the WSi (101) surface (No. 129) (11.0 Å thick) was studied in PET-OMat-S (machine-learned potential), where its surface energy per unit area equals 2.57 J/m^2.
Within PBEsol, NaLuRhSb (No. 44) is found to have a VRH shear modulus G of 46.79 GPa, a VRH-averaged elastic modulus E of 120.9 GPa, a ν (Hill average) of 0.292, a polycrystalline longitudinal elastic wave velocity vl of 4.102 km/s, a speed of sound (shear waves, polycrystal) of 2.225 km/s and a ΘD (elastic) of 279.2 K.
Within MACE-MPA-0 (machine-learned potential), a Te dopant on an As site (Te_{As}) in ZnIn2SnAs4 (No. 121) (1 of 16 replaced) is found to have a substitution energy of 0.11 eV.
the Sc6BiSe3 (100) surface (No. 11) (10.0 Å thick) was studied in r²SCAN+rVV10, where its computed bandgap energy equals 0.00 eV.
Within HSE06, the (110) surface of Pb2SeTe (P2/m) (7.7 Å film) is found to have a computed bandgap energy of 1.32 eV. In the lab, bulk PbSe0.5Te0.5 (alloy, Fm-3m) shows a band gap of 0.3 eV (300 K, optical gap).
P substituting for O (next to 2 Ti and 1 V) in WTi2VO8 (Cmmm) (1 in 16) was studied in HSE06 (remark: not the ground state), where its mean density of states in a window of roughly ±0.4 eV centred on EF equals 0.034 states/eV per atom, its spin polarization near the Fermi level equals 53.60 %, its net spin magnetisation per cell equals 5 μ_B and its highest spin moment of any atom equals 2.239 μ_B.
Within PET-OMat-S (machine-learned potential), Fe2CoPd3 (P4/mmm) is found to have a bulk modulus B of 143 GPa.
BaAlNbO5 (C2/c) was studied in SevenNet-0 (machine-learned potential), where its formation energy per atom equals -2.89 eV per atom.
Within r2SCAN, an I dopant on a Se site (I_{Se}) (site 1 of 2) in ordered ZnSe0.5Te0.5 (No. 1) (1 of 8 replaced) is found to have a length of lattice vector a of 4.246 angstrom, a b-axis lattice constant of 7.256 angstrom, a lattice constant c of 7.282 angstrom, an avg. dopant–NN distance (4 neighbors) of 2.860 angstrom and a relative change in volume per atom of 3.386 %.
Within r2SCAN, the Y5AuCu4 (110) surface (No. 123) (9.8 Å thick) is found to have a mean density of states in a window of roughly ±0.2 eV centred on EF of 0.827 states/eV per atom.
The (11-20) surface of Si4CGe3 (P3m1) (9.2 Å film) was studied in rev-vdW-DF2, where its computed bandgap energy equals 0.32 eV.
ordered Rb0.5Na2.5As (No. 71) was studied in r2SCAN, where its length of lattice vector a equals 4.984 angstrom, its b-axis lattice constant equals 8.914 angstrom and its lattice constant c equals 11.46 angstrom.
Mn2CoGe (No. 216) was studied in r2SCAN, where its length of lattice vector a equals 5.953 angstrom, its mass density equals 7.600 g/cm^3, its avg. NN distance rNN equals 2.578 angstrom and its avg. distance from Ge to its 8 NNs equals 2.578 angstrom. In experiments on Mn2CoGe (F-43m), a = 5.8 Å (polycrystal, powder XRD).
Within PBEsol+D3(BJ), a Ga dopant on a Ge site (Ga_{Ge}) in GeS2 (No. 122) (1 of 16 replaced) (remark: doubtful: the moment doesn't fit the electron count, so bands are partly filled on this k-mesh) is found to have a net spin magnetisation per cell of 0.839 μ_B and a highest spin moment of any atom of 0.097 μ_B.
Within r2SCAN, In5Al (No. 65) is found to have a formation energy per atom of 0.09 eV per atom.
A Te dopant on a S site (Te_{S}) (site 1 of 2) in Sc8As3SeS4 (No. 166) (1 of 8 replaced) was studied in r2SCAN, where its length of lattice vector a equals 7.625 angstrom, its lattice constant c equals 18.64 angstrom, its avg. dopant–NN distance (6 neighbors) equals 2.825 angstrom and its relative change in volume per atom equals 2.513 %.